CuBS2 (I-42d), Sb substituting for Cu, 1 in 8 | r2SCAN+rVV10 | calculated maximum bandgap in the neighbourhood of the Fermi energy: 0.419 eV | calculated occupied-unoccupied gap: 0.298 eV; vs experiment: undoped CuBS2 (I-42d): band gap 3.61 eV (powder, UV-Vis diffuse reflectance)
monoclinic AgKCl3 (C2/c), substitutional strontium impurity at the potassium site, on 1 of 6 sublattice sites | DFT (r2SCAN) | cell parameter a: 15.59 Å | lattice parameter b: 4.447 Å | lattice parameter c: 9.729 Å | ⟨d_NN⟩ (dopant site, 8-fold coordination): 3.088 Å | ΔV_atom/V_atom: 1.792 %
CaY8 (I4/mmm), neutral N interstitial, 27-atom cell | DFT (r2SCAN) | max. displacement of host atoms: 0.196 Å
SnGe4S2Te3 (R3m) | DFT-PBEsol | electron effective mass m*: 0.16 m0